DFT results

CaSnF6 [No. 225] by DFT-HSE06 → computed direct gap Eg^dir 8.14 eV, computed band-gap energy (incl. SOC) 8.13 eV
Be2SeS [P-4m2] by DFT-HSE06 → computed direct gap Eg^dir 3.63 eV, computed band-gap energy (incl. SOC) 3.29 eV
Cd2In2S5 [No. 160] by DFT-HSE06 → computed direct gap Eg^dir 1.27 eV
Rb2SiSeS2 [C2/m] by DFT-HSE06 → computed direct gap Eg^dir 3.69 eV
LaBiOS2 [No. 129] by r²SCAN+D4 → computed direct gap Eg^dir 1.05 eV [experimental value: band gap 1.1 eV (layered BiS2-type, ceramic, 300 K, ultraviolet photoemission)]
tetragonal NaNbO3 [No. 127] by DFT-HSE06 → computed direct gap Eg^dir 3.34 eV, computed band-gap energy (incl. SOC) 2.96 eV [experimental value: NaNbO3 (Pbcm): smallest direct gap 4.45 eV (295 K, spectroscopic ellipsometry), band gap 3.48 eV]
Ag2MgSiTe4 [No. 121] by DFT-HSE06 → computed direct gap Eg^dir 1.42 eV
Ba2GeP2 [P21/c] by DFT-HSE06 → computed direct gap Eg^dir 1.19 eV, computed band-gap energy (incl. SOC) 0.94 eV
HfGeO4 [I41/a] by DFT-HSE06 → computed direct gap Eg^dir 6.36 eV, computed band-gap energy (incl. SOC) 6.20 eV
CaPtO3 [Cmcm] by DFT-HSE06 → computed direct gap Eg^dir 3.22 eV, computed band-gap energy (incl. SOC) 3.15 eV
Ga2AlN3 [No. 36] by DFT-HSE06 → computed direct gap Eg^dir 4.00 eV, computed band-gap energy (incl. SOC) 4.00 eV [experimental value: Ga2AlN3 (alloy, P63mc): band gap 4.09 eV (film, photoluminescence peak)]
Rb2NaYI6 [No. 225] by DFT-HSE06 → computed direct gap Eg^dir 4.14 eV